DFT (LDA) predicts that Ni7Zn in #225 has a mean density of states in a window of roughly ±0.4 eV centred on E_F of 1.415 states/eV per atom, a degree of spin polarisation around E_F of -37.78 % and a maximum site-projected spin moment of 0.446 μ_B. DFT-PBEsol predicts that MoSi2-type Au2Al(101) in #139 (15.6 Å film) has a surface energy γ of 1.4 J m⁻². optPBE-vdW gives substitutional Cd on the Ag site (next to 6 Ag and 6 Co) in Co5Ag3 in #1 (1 in 12) (remark: doubtful: it includes the strain energy of another functional's geometry) a substitution energy of -0.1 eV. DFT-r2SCAN predicts that InGa6P2As5 in Cm has an a-axis length of 17.48 Å, a b of 4.007 Å and a c-axis length of 9.819 Å. DFT-r2SCAN predicts that Co3Ga4(0001) in #166 (12.8 Å film) has a surface energy γ of 1.5 J m⁻². BEEF-vdW gives V2CuPtPd12 in #139 a mean density of states in a window of roughly ±0.4 eV centred on E_F of 1.023 states/eV per atom. MS0 predicts that barium orthovanadate in #166 has a calculated electronic band gap of 4.4 eV. In experiments on it, the band gap is 3.8 eV (powder, diffuse reflectance). DFT-HSE06 predicts that Ag2HgGeSe2Te2(110) in #42 (12.3 Å film) (remark: doubtful: the cells may differ in a second way, such as a distortion that only some of them made, so their differences needn't come from the stated change) has a calculated electronic band gap of 1.3 eV. AM05 predicts that substitutional Nb on the Hf site (site 1 of 3) in HfTaC2 in #156 (1 in 9) has a mean density of states in a window of roughly ±0.4 eV centred on E_F of 0.264 states/eV per atom. DFT-r2SCAN gives substitutional P on the O site (next to 2 Ir) in yttrium iridate in #227 (1 in 28) a substitution energy of 4.7 eV. HSE12s predicts that the (010) surface of La3PSe2 in C2/m (19.1 Å film) has a calculated electronic band gap of 0.0 eV. DFT-r2SCAN gives Ca substituting for Ga (4-fold site) in β-Ga2O3 in C2/m (1 in 12) a substitution energy of 1.2 eV. PET-OMat-S (machine-learned potential) predicts that Sr8Te3SeH8 in C2/m has a polycrystalline shear modulus in the Voigt-Reuss-Hill approximation of 18.29 GPa, an E_VRH of 46.81 GPa, a max. Γ phonon freq. (computed cell) of 948.9 1/cm, a mixing energy relative to Sr2TeH2 and Sr2SeH2 in the I4/mmm structure of 5.710 meV per atom, a Poisson's ratio (Hill) of 0.279 and a polycrystalline longitudinal sound velocity of 3.699 km s⁻¹. DFT-PBEsol predicts that substitutional Ge on the Si site in Ba2PtSi in #38 (1 in 8) has a mean density of states in a window of roughly ±0.4 eV centred on E_F of 0.643 states/eV per atom. SOGGA gives Sn substituting for Sb (site 1 of 3) in hexagonal Sb2Te in P-3m1 (1 in 24) a mean density of states in a window of roughly ±0.4 eV centred on E_F of 0.203 states/eV per atom. HSE06+D3 gives a 2D form of zirconium trisulfide in #11 (2 layers) a calculated minimum direct energy gap of 2.011 eV. Measurements on bulk ZrS3 (ZrSe3 type, P21/m) find a smallest direct gap of 2.57 eV (single crystal, E perpendicular to b, optical absorption).